Simulation summary

Calculations on B5H9 (space group I4mm) with optB88-vdW yield a V/N of 8.7 Å³ per atom. When it is measured, the volume is 9.85 Å³/atom (diffraction).
Calculations on Sn2BiNaO6 (space group Cmm2) with MACE-MPA-0 (machine-learned potential) (remark: doubtful) yield a V/N of 14.0 Å³ per atom.
Calculations on TiMnPt2 (space group P4/mmm) with DFT-PBEsol yield a V/N of 14.2 Å³ per atom.
With DFT-PBEsol, we obtain for AgF2H (space group R-3m) (under biaxial strain of -1% in the (0001) plane) a V/N of 13.7 Å³ per atom.
With rev-vdW-DF2, we obtain for BaAs2H8 (space group C2/m) a V/N of 15.4 Å³ per atom.
With DFT-r2SCAN, we obtain for HgCd3Se4 (space group Pmm2) a V/N of 29.1 Å³ per atom.
With HSE06+D3, we obtain for C16H8F6O6S2 (space group P-1) (at 0.5 gigapascals) a V/N of 10.9 Å³ per atom. Experimentally, C16H8F6O6S2 (P-1) at ambient pressure has a volume of 11.34 Å³/atom (100 K, diffraction).
With DFT-r2SCAN, we obtain for Sr3V2O8 (space group R-3m) (-1.5% biaxial strain in the (0001) plane) a V/N of 13.8 Å³ per atom. As measured, unstrained Sr3V2O8 (R-3m) has a volume of 14.10 Å³/atom (diffraction).
Calculations on YBa2Ag3O6 (space group P4/mmm) (at 12 GPa) with DFT-r2SCAN yield a V/N of 15.3 Å³ per atom.
With DFT-r2SCAN, we obtain for Al2GeTe (space group I-42d) (at 4 gigapascals) a V/N of 25.1 Å³ per atom.
With DFT-PBEsol, we obtain for Fe4IrCoSi2 (space group P-4m2) a V/N of 11.2 Å³ per atom.
Calculations on BiIn5Cu2Ni2 (space group P3m1) with DFT-r2SCAN yield a V/N of 19.2 Å³ per atom.
With PET-OMat-S (machine-learned potential), we obtain for VO2 (space group Cmcm) a V/N of 12.6 Å³ per atom. Experimentally, VO2 (P21/c) has a volume of 9.79 Å³/atom (diffraction).
Calculations on Nb3V3Ge2Si (space group P-62m) (at 5 gigapascals) with DFT-PBEsol yield a V/N of 14.5 Å³ per atom.
With PET-OMAD-S (machine-learned potential), we obtain for Y2Zn2Cd (space group P4/mbm) a V/N of 21.8 Å³ per atom.
Calculations on Ti3MoSi4 (space group Pm) (-3% biaxial strain in the (001) plane) with DFT-PBEsol yield a V/N of 13.9 Å³ per atom.
Calculations on MnMo2Ti (space group F-43m) with DFT-r2SCAN yield a V/N of 14.4 Å³ per atom.
With DFT-HSE06, we obtain for YTeS (space group Cm) a V/N of 28.8 Å³ per atom.
With rev-vdW-DF2, we obtain for TiZrSSe3 (space group Pm) a V/N of 22.6 Å³ per atom.
With PET-OMAD-S (machine-learned potential), we obtain for GeSiO4 (space group I41md) a V/N of 8.6 Å³ per atom.
With DFT-r2SCAN, we obtain for ZnAuAs (space group F-43m) a V/N of 19.2 Å³ per atom.
With DFT-r2SCAN, we obtain for SnIn2FeO6 (space group R3) a V/N of 12.2 Å³ per atom.
Calculations on Cu2AgI4 (space group P-42m) (under biaxial strain of +1% in the (110) plane) with DFT-PBEsol yield a V/N of 31.5 Å³ per atom.
Calculations on Ir2Pd3RuSi3 (space group Ima2) with DFT-PBEsol yield a V/N of 13.9 Å³ per atom.
With DFT-PBEsol, we obtain for Au5CaGe2 (space group Immm) a V/N of 19.5 Å³ per atom.
Calculations on ZnMgO2 (space group Cm) with DFT-PBEsol yield a V/N of 11.9 Å³ per atom.
Calculations on Cr2TiNbN4 (space group Cm) with DFT-PBEsol yield a V/N of 9.2 Å³ per atom.
Calculations on TaMg2N3 (space group C2/c) with DFT-HSE06 yield a V/N of 12.2 Å³ per atom.
With DFT-r2SCAN, we obtain for Cd3MnS3Se (space group P4/mmm) (remark: not the ground state) a V/N of 20.5 Å³ per atom.
With DFT-r2SCAN, we obtain for SnPb7Se8 (space group Fm-3m) (under biaxial strain of +1% in the (001) plane) a V/N of 29.7 Å³ per atom.
Calculations on Cd3S2Se (space group P63mc) (at 2 GPa) with DFT (LDA) yield a V/N of 24.4 Å³ per atom.
Calculations on SnZrS2Se2 (space group Cm) (under biaxial strain of +3% in the (010) plane) with DFT-r2SCAN yield a V/N of 26.8 Å³ per atom.